r2SCAN+rVV10 gives PbTlK2 (No. 121) a volume of 37.5 Å³ per atom. HSE06+D3 gives HgBeF2 (Fd-3m) a volume of 13.0 Å³ per atom. r2SCAN predicts that ZnNa2Ge5 (No. 122) has a volume of 20.7 Å³ per atom. r2SCAN predicts that CuPSe3 (R-3) has a volume of 22.9 Å³ per atom. PBEsol predicts that rock-salt ThSe has a volume of 25.3 Å³ per atom. In the lab, ThSe (Fm-3m) shows a volume of 25.35 Å³/atom (diffraction). r2SCAN+rVV10 predicts that ordered SrZnSb0.5As1.5 (No. 44) has a volume of 23.8 Å³ per atom. r2SCAN predicts that Sn5Na (No. 113) has a volume of 30.0 Å³ per atom. PBEsol predicts that InTl5Sr2 (No. 38) has a volume of 28.8 Å³ per atom.